compound  symmetry  system  experiment  theory  remark  result
CaAl₂S₄  R3̄m  shear strain of +3% between the [11̄00] and [0001] directions  -  HSE06+D3  -  mean distance to the closest neighbouring atom 2.286 Å; minimum distance from S to its nearest neighbors 2.144 Å; d_max from S to its first coordination shell 2.358 Å
CoPd₃Si₈  Pm3̄m  -  -  SevenNet-0 (machine-learned potential)  -  formation energy per atom -0.33 eV per atom
Ni₃Ag₂AuIn₆  R3̄  -  -  PET-OMat-S (machine-learned potential)  -  shear modulus (VRH average) 20.88 GPa; VRH Young's modulus 56.62 GPa; highest zone-center phonon frequency of the computed cell 199.8 1/cm; NiAuIn₂–NiAgIn₂ mixing energy (P3̄m1 endmembers as reference) 2.063 meV per atom; polycrystalline Poisson's ratio ν (Hill average) 0.356; polycrystalline longitudinal elastic wave velocity v_l 3.302 km/s
chalcopyrite CuBS₂  -  biaxially strained by +3% in the (110) plane, cell otherwise fixed  -  PBEsol  -  static relative permittivity 10.1
CaZr2Pt2  I4/mmm  -  -  r²SCAN+SOC  -  electronic DOS in a window of about ±0.2 eV centered on the Fermi energy 0.462 states/eV per atom
Cs2PdO2  Cmc21  -  -  PBEsol  -  theoretical band gap 0.75 eV
WMo₂O₈  P3̄m1  -  -  r²SCAN+rVV10  -  volume per atom 15.1 Å³/atom
2H-CuAlO₂  -  P = 8 GPa  -  DD-RSH-CAM  -  theoretical smallest direct gap 4.999 eV
CdHg₂Zn₂S₅  Imm2  -  -  mBEEF  -  theoretical smallest direct gap 1.014 eV
SrTlAlTeSe₃  Aem2  -  -  r²SCAN  -  softest optical mode frequency at q = 0 (negative if unstable) 36.15 1/cm
Mg₂GeO₄  Fd3̄m  -2% equibiaxial strain in (001)  Mg2GeO4 (spinel, Fd-3m): optical gap = 5.1 eV (film, spectroscopic ellipsometry)  GLLB-SC  -  theoretical smallest direct gap 6.369 eV
LaGe2Al2  I4/mmm  -  -  r²SCAN  -  room-temperature resistivity 43.9 micro-ohm cm
InAs  Cmc2₁  -  InAs (F-43m): volume = 27.79 Å³/atom (diffraction)  GFN1-xTB (tight binding)  -  volume per atom 28.1 Å³/atom
Na2CdS2  P3m1  -  -  HSE06  -  theoretical band gap 2.03 eV
Hf₂Ge  I4/mcm  -  band gap = 0 eV (metallic, no gap)  HISS+SOC  -  theoretical band gap 0.00 eV
LuC₈  P6/mmm  -  -  HSE06  -  electronic DOS in a window of about ±0.2 eV centered on the Fermi energy 0.156 states/eV per atom
AgAuTlBiCl₆  R3  -  -  SG4  doubtful: it includes the strain energy of another functional's geometry  formation energy per atom -0.59 eV per atom
Si₄C₃Ge  Pmm2  P = 6 GPa  -  SevenNet-0 (machine-learned potential)  without LO-TO splitting  maximum zone-center phonon frequency (no LO-TO splitting) 743 1/cm
rock-salt MgSe  Fm-3m  -4.5% uniaxial strain along [111]  unstrained MgSe (zinc blende, F-43m): band gap = 4.05 eV (300 K)  TASK  -  theoretical band gap 3.69 eV
NiPtPd8Bi2  C2/m  at 3 GPa  -  PBEsol  -  theoretical band gap 0.00 eV
KCoSe₂  R3m  -  -  r²SCAN  without LO-TO splitting  maximum zone-center phonon frequency (no LO-TO splitting) 272 1/cm
Sc2Cd  Cmcm  -  -  r²SCAN  without LO-TO splitting  maximum zone-center phonon frequency (no LO-TO splitting) 238 1/cm
BeLiVO4  I-4  +1.5% biaxial strain in the (100) plane  -  PBEsol  -  energy difference ΔE with respect to the unstrained lattice 1.834 meV per atom; mean in-plane stress (negative in compression) 1.755 GPa
ZrTiTe₆  Pm  -  -  optPBE-vdW  -  electronic DOS in a window of about ±0.4 eV centered on the Fermi energy 0.350 states/eV per atom; ZrTe₃–TiTe₃ mixing energy (P21/m endmembers as reference) 4.695 meV per atom
arsenopyrite-type IrN₂  -  under uniaxial strain of +1.5% in the [100] direction  -  PBEsol  -  energy difference ΔE with respect to the unstrained lattice 4.512 meV per atom; uniaxial tensile stress (negative in compression) 10.53 GPa
HfTiCN  Pmn2₁  -  -  BEEF-vdW  -  formation energy per atom -0.96 eV per atom
Ta₂Nb₂Pt  Cm  under uniaxial strain of +3.6% in the [010] direction  -  HISS  -  volume per atom 17.4 Å³/atom
TiPt₂Se₆  P3̄m1  P = 6 GPa  -  PBEsol+DMFT  -  maximum long-time d-shell magnetic moment in the paramagnetic phase 0.160 μB; largest instantaneous d-electron local moment 1.489 μB; mass enhancement m*/m 1.137
Sc₃NiIn₂  P4/mmm  -  -  r²SCAN+rVV10  -  formation energy per atom -0.55 eV per atom
HfPd₅Zn  P4/mmm  -  -  PET-OMat-S (machine-learned potential)  -  single-crystal elastic constant C44 69.46 GPa; polycrystalline Poisson's ratio ν (Hill average) 0.329; polycrystalline longitudinal elastic wave velocity v_l 4.286 km/s; polycrystalline shear wave velocity 2.164 km/s; Θ_D (elastic) 283.6 K
RbICl  P1  in the unit cell of KICl  -  PBEsol  -  mean distance to the closest neighbouring atom 2.947 Å; average first-shell bond length around the Rb site 3.523 Å
MgZr2Pd3  P4/mmm  -  -  HISS  -  electronic DOS in a window of about ±0.2 eV centered on the Fermi energy 0.529 states/eV per atom